Calculated properties

| formula | symmetry | theory | result | lab value |
|---|---|---|---|---|
| Ti4SnC2As | P-6m2 | DFT-r2SCAN | shortest Ti–C distance 2.14 angstrom; shortest Ti–As distance 2.60 angstrom; shortest Ti–Sn distance 2.96 angstrom | - |
| Sr-Ca-Zn compound SrCa2Zn6 | P6/mmm, #191 | DFT-r2SCAN | nearest-neighbour Zn–Zn distance 2.52 angstrom; shortest Ca–Zn distance 3.23 angstrom; shortest Sr–Zn distance 3.27 angstrom | - |
| FeAl | Cmmm | DFT-r2SCAN | largest magnetic moment from the spin density integrated over an atomic sphere 2.57 Bohr magnetons | FeAl (Pm-3m): ordered moment 0 μB (for Fe) |
| Y5Co4Si10 (yttrium cobalt silicide) | P4/mbm, #127 | DFT-r2SCAN | maximum ρλ over the transport axes 48.2 ×10⁻¹⁶ Ω m² | - |